Simulation summary

* tetragonal BiOCl: HSE06 with spin-orbit coupling HSE06 band-gap energy (SOC included) 3.23 eV, spin splitting at the top of the valence band with the HSE06 hybrid functional 0.000 meV, coefficient of the k-linear term in the valence-band-edge spin splitting calculated with HSE06 0.00 eV Å, HSE06 Rashba fraction of the VBM spin texture 0.00 %, spin splitting at the bottom of the conduction band with the HSE06 hybrid functional 0.000 meV, coefficient of the k-linear term in the conduction-band-edge spin splitting calculated with HSE06 0.00 eV Å; vs lab value: optical gap = 3.36 eV (at an unstated temperature, by diffuse reflectance, on a powder of 21 nm crystallites)
* wurtz-kesterite Li2ZnSnS4: r²SCAN electron–phonon contribution to dE_g/dT near 300 K (r2SCAN phonons, no thermal expansion) -0.877 meV/K
* DyH2I (R-3m, no. 166): HSE (remark: 4f levels left out) calculated VBM–CBM gap 2.3 eV
* Rb4SnO4 (P-1, no. 2), (10-1) face: HSE06, as a correction to r²SCAN HSE06 depth of the valence band maximum below the vacuum level 3.90 eV, E_vac − EC (HSE06) 0.14 eV
* Mg6GaGe2 (Immm, no. 71): r²SCAN elastic shear modulus 39 GPa, Young modulus 94 GPa
* hexagonal Mn3Ge, (30-31) face: r²SCAN E_vac − EF 4.3 eV
* ZrTi6Sn4 (R-3m, no. 166): r²SCAN+rVV10 elastic shear modulus 50 GPa, Young modulus 131 GPa
* In2MoO6 (P4_2/mnm, no. 136), (101) face: r²SCAN specific surface energy 0.9 J m⁻²
* BaSiO3 (P2_1/c, no. 14): G0W0@r²SCAN calculated Eg^G₀W₀ 7.73 eV
* Sb2TeI (R-3m, no. 166): HSE (remark: without spin-orbit coupling) calculated VBM–CBM gap 0.0 eV
* CsGaP (Immm): r²SCAN magnetic moment per atom 0.0 μB/atom
* ScHf5 (P-62m, no. 189), F interstitial defect: BEEF-vdW F binding energy (one added atom) 3.62 eV, relaxation volume of one F interstitial 7.3 Å³, difference in total cell magnetic moment (with minus without one interstitial F atom) 0.00 μ_B
* YCuTe2 (P2/m, no. 10): r²SCAN D_calc 6.03 g/cm³, E_compound − E_competing phases 24 meV per atom, cohesion energy 4.21 eV atom⁻¹
* La3N2 (P-3m1, no. 164), (10-13) face: r²SCAN+rVV10 E_vac − EF 2.5 eV
* HfZrO (P2_1/c, no. 14): RPBE (remark: −0.62 eV on another face) ΔE_H (RPBE) -0.95 eV
* ErPd3Zn2 (P-3m1, no. 164), (01-12) face: r²SCAN specific surface energy 1.2 J m⁻²